Simulation summary

According to MS1, cubic Laves phase TaCr<sub>2</sub> has an average DOS within approximately ±0.4 eV of the Fermi level of 0.942 states/eV per atom.

According to PBEsol, Y3Mg2Ga (C2/m) has an average DOS within approximately ±0.4 eV of the Fermi level of 0.857 states/eV per atom, a VRH shear modulus G of 29.94 GPa, a Hill-averaged Young's modulus of 75.38 GPa, a VRH Poisson's ratio of 0.259, a polycrystalline P-wave velocity of 4.613 km/s and an aggregate shear-wave velocity V<sub>S</sub> of 2.631 km/s.

At the LDA level, orthorhombic ordered Cd<sub>0.5</sub>Hg<sub>0.5</sub>O (Pmmn, #59) shows a mean atomic volume of 12.9 Å3/atom. When Cd0.5Hg0.5O (C2/m) is measured, the volume is 15.04 Å³/atom (diffraction).

According to rVV10, a sheet of ScHfTe4 (P2/m) (2 layers) has an average DOS within approximately ±0.2 eV of the Fermi level of 0.425 states/eV per atom.

At the r²SCAN+D3(BJ)-ATM level, a (010)-oriented surface of monoclinic Sr<sub>2</sub>Cu (C2/m, #12) (8.6 Å film) shows a γ<sub>surf</sub> of 0.64 J/m^2.

At the N12 level, a (11-20)-oriented surface of rhombohedral Ti<sub>2</sub>Ru<sub>3</sub>Sb<sub>2</sub> (R3m, #160) (8.7 Å film) (remark: doubtful: it includes the strain energy of another functional's geometry) shows a γ<sub>surf</sub> of 1.89 J/m^2.

According to PBEsol, a (100)-oriented surface of tetragonal ZrCoPt<sub>2</sub> (I4/mmm, #139) (7.8 Å film) has a net magnetization of 0.30 μB/atom.

At the HSE06 level, a (110)-oriented surface of Heusler ScPd<sub>2</sub>In (Fm-3m, #225) (6.9 Å film) shows an average DOS within approximately ±0.2 eV of the Fermi level of 0.465 states/eV per atom.

At the LAK level, triclinic Cd<sub>2</sub>BiSbAs<sub>2</sub>O<sub>10</sub> (P1, #1) shows a m<sub>h</sub>* (harmonic average over directions) of 1.572 m_e.

According to r2SCAN, orthorhombic V<sub>3</sub>GaC (Cmcm, #63) has a mean atomic volume of 12.0 Å3/atom.

According to HSE06, a (100)-oriented surface of tetragonal Sr<sub>2</sub>Ca<sub>2</sub>Mg (I4/mmm, #139) (6.2 Å film) (remark: doubtful: it includes the strain energy of another functional's geometry) has a γ<sub>surf</sub> of 0.50 J/m^2.

According to vdW-DF-C09, the double perovskite La2ZnIrO6 (010) surface (8.6 Å thin film) (remark: doubtful: it includes the strain energy of another functional's geometry) has a γ<sub>surf</sub> of 1.72 J/m^2.

At the DD-RSH-CAM level, the point defect B<sub>Al</sub> in chalcopyrite AgAlTe<sub>2</sub> (1 in 8) shows a calculated largest energy gap near the Fermi level of 2.175 eV and a calculated ε(lowest unoccupied) − ε(highest occupied) of 2.175 eV. As measured, undoped AgAlTe2 (chalcopyrite, I-42d) has a band gap of 2.27 eV (direct).

At the r2SCAN level, the point defect Cd<sub>Zn</sub> in hexagonal Hf<sub>3</sub>PtCu<sub>2</sub>Zn<sub>3</sub> (P-62m, #189) (16.7% Cd) shows an average DOS within approximately ±0.4 eV of the Fermi level of 0.624 states/eV per atom.

According to HSE06, hexagonal Sc<sub>3</sub>Ru<sub>2</sub>NiSn<sub>3</sub> (P-62m, #189) (remark: doubtful: it includes the strain energy of another functional's geometry) has a formation energy per atom of -0.69 eV per atom.

At the vdW-DF-cx level, a (110)-oriented surface of tetragonal MoRh<sub>3</sub>Al<sub>2</sub> (P4/mmm, #123) (8.1 Å film) shows an average DOS within approximately ±0.2 eV of the Fermi level of 0.646 states/eV per atom.

At the HSE06 level, a (010)-oriented surface of orthorhombic ordered Hg<sub>0.25</sub>Zn<sub>0.75</sub>S<sub>0.25</sub>Te<sub>0.75</sub> (Amm2, #38) (21.2 Å film) shows a γ<sub>surf</sub> of 0.30 J/m^2.

At the r²SCAN+rVV10 level, the point defect As<sub>Te</sub> (site 2 of 2) in hexagonal WMo<sub>2</sub>Se<sub>2</sub>Te<sub>4</sub> (P-6m2, #187) (1 in 16) shows a cell parameter a of 3.439 Å, a cell length c of 21.51 Å, a mean distance between the dopant and its 3 nearest neighbours of 2.536 Å and a relative change in volume per atom of -0.829 %.

According to PBEsol, the point defect Sc<sub>Hf</sub> in orthorhombic ordered HfTa<sub>0.5</sub>Nb<sub>0.5</sub>Ge (Immm, #71) (1 in 10) has a ΔE<sub>sub</sub> of 0.00 eV.

According to PBEsol, CaNiO3 (I4/mcm) (remark: doubtful) has a formation energy per atom of -1.64 eV per atom.

At the optPBE-vdW level, the (001) surface of SnGe (Pmma) (18.5 Å film, hydrogen-capped) shows an average DOS within approximately ±0.2 eV of the Fermi level of 0.054 states/eV per atom.

At the PBEsol level, a (010)-oriented surface of orthorhombic CrAs<sub>2</sub> (Cmc2<sub>1</sub>, #36) (17.0 Å film) shows an E<sub>vac</sub> − E<sub>F</sub> of 4.85 eV.

At the HISS level, orthorhombic Sr<sub>3</sub>MgIn (Cmcm, #63) shows an average DOS within approximately ±0.2 eV of the Fermi level of 0.535 states/eV per atom.

At the LDA level, the point defect Al<sub>Ga</sub> in tetragonal Ga<sub>2</sub>S<sub>3</sub> (I4<sub>1</sub>md, #109) (1 in 16) (remark: doubtful: it includes the strain energy of another functional's geometry) shows a ΔE<sub>sub</sub> of -1.00 eV.

At the HSE06 level, monoclinic TiCoNi<sub>2</sub>Si<sub>2</sub> (P2<sub>1</sub>/m, #11) shows an average DOS within approximately ±0.4 eV of the Fermi level of 0.400 states/eV per atom.

According to HSE12, rhombohedral KCd<sub>2</sub>Zn<sub>2</sub>As<sub>3</sub> (R-3m, #166) has a calculated E<sub>g</sub> (direct) of 0.765 eV and a m<sub>h</sub>* (harmonic average over directions) of 0.138 m_e.

At the HISS level, the (0001) surface of MgCoO3 (R-3) (9.0 Å film) shows a calculated E<sub>g</sub> of 3.59 eV.

At the optB86b-vdW level, the neutral point defect Cd<sub>Sn</sub> (site 2 of 3) in monoclinic CdSn<sub>3</sub>O<sub>4</sub> (P2<sub>1</sub>/m, #11) (32-atom cell, from the pure elements) (remark: doubtful: it includes the strain energy of another functional's geometry) shows an E<sub>f</sub> of 1.90 eV.

According to r²SCAN+SOC, a (11-20)-oriented surface of hexagonal Mg<sub>4</sub>Pt<sub>2</sub>GaSi (P-6m2, #187) (8.6 Å film) has a calculated E<sub>g</sub> of 0.00 eV.

At the v2-sregTM level, a (110)-oriented surface of cubic PtGaGe (F-43m, #216) (8.4 Å film) (remark: doubtful) shows an average DOS within approximately ±0.2 eV of the Fermi level of 0.509 states/eV per atom.

At the r2SCAN level, a neutral Pd vacancy (12-fold site) in CoPd5As (P4/mmm) (28-atom cell) (remark: doubtful) shows an average DOS within approximately ±0.4 eV of the Fermi level of 0.427 states/eV per atom and a spin polarisation near the Fermi level of -2.80 %.

At the HSE06 level, the (010) surface of La3Bi7 (Cmmm) (13.1 Å film) shows a calculated E<sub>g</sub> of 0.00 eV.